Simulation summary

r2SCAN predicts that GaInN₄Y₂ [No. 38] has an average electronic part of the relative permittivity of 6.597 and a mean long-wavelength refractive index of 2.568.
r2SCAN predicts that HfNiZn [No. 107] has a DOS near E_F (about ±0.2 eV) of 0.562 states/eV per atom, a Fermi-surface average of v_F of 2.435 10⁵ m/s, a ħω_p (directional average) of 2.576 eV, a bare in-plane plasma frequency ω_p,ab of 2.669 eV, a ħω_p,c of 2.380 eV and a ρ_0λ averaged over transport directions of 20.98 10⁻¹⁶ Ω m².
PBEsol predicts that Al₂HfO₆Sr [No. 146] has a C33 of 257.1 GPa, a C44 of 80.38 GPa, a ν_VRH of 0.256, a speed of sound (longitudinal, polycrystalline) of 6.689 km/s, a polycrystalline transverse sound velocity of 3.830 km/s and a Debye temperature from elastic constants of 578.4 K.
When NbAu2 (P6/mmm) is measured, the volume is 16.89 Å³/atom (diffraction). LDA gives NbAu2 [I4/mmm] a cell volume per atom of 16.7 Å^3/atom.
PBEsol predicts that B₂NP [No. 115] (biaxial ε_∥ = +1%, (001) plane) has a cell volume per atom of 8.7 Å^3/atom.
PBEsol+D3 gives BeCd₃SeTe₃ [No. 25] an average electron effective mass of 0.09 m_0.
PBEsol gives CsF₆GaSn [No. 1] (-2.4% axial strain in the [001] direction) a cell volume per atom of 18.0 Å^3/atom.
DSH predicts that ordered Mg₀.₅Zn₀.₅S [No. 160] (biaxial ε_∥ = -4.5%, (0001) plane) has a calculated smallest direct gap of 4.406 eV.